rock-salt HfN [Fm-3m], -0.5% biaxial strain in the (001) plane
functional: DFT (PBEsol)
remark: without LO-TO splitting
highest zone-center phonon frequency: 526 cm⁻¹

AlBN2 [P3m1], -1.2% uniaxial strain along [0001]
functional: DFT (PBEsol)
remark: without LO-TO splitting
highest zone-center phonon frequency: 1042 cm⁻¹

LuGa3O6 [Cm]
functional: MACE-MPA-0 (machine-learned potential)
remark: without LO-TO splitting
highest zone-center phonon frequency: 745 cm⁻¹

BaPtSi3 [I4mm], -1% uniaxial strain along [001]
functional: DFT (PBEsol)
remark: without LO-TO splitting
highest zone-center phonon frequency: 357 cm⁻¹

SrHF [F-43m], +1.5% biaxial strain in the (001) plane
functional: DFT (PBEsol)
remark: without LO-TO splitting
highest zone-center phonon frequency: 826 cm⁻¹

PbSbS2Br [C2/m], +2% uniaxial strain along [100], other dimensions held
functional: DFT (PBEsol)
remark: without LO-TO splitting
highest zone-center phonon frequency: 288 cm⁻¹

ScYSi2O7 [C2]
functional: SevenNet-l3i5 (machine-learned potential)
remark: without LO-TO splitting
highest zone-center phonon frequency: 1027 cm⁻¹

altaite (PbTe)
functional: DFT (PBEsol)
remark: without LO-TO splitting
highest zone-center phonon frequency: 49 cm⁻¹
observed: highest zone-centre phonon = 31.69 cm⁻¹ (300 K, zone-centre TO phonon)

CsCl-type RuAl
functional: DFT (PBE)
remark: without LO-TO splitting
highest zone-center phonon frequency: 308 cm⁻¹

ZrSi3 [I4/mmm], on the lattice of ZrGa3
functional: DFT (PBE)
remark: without LO-TO splitting
highest zone-center phonon frequency: 278 cm⁻¹

NaZnP [P4/nmm], -1.5% uniaxial strain along [001]
functional: DFT (PBEsol)
remark: without LO-TO splitting
highest zone-center phonon frequency: 300 cm⁻¹

Cs2ClBr [R-3m]
functional: DFT (PBEsol)
remark: without LO-TO splitting
highest zone-center phonon frequency: 113 cm⁻¹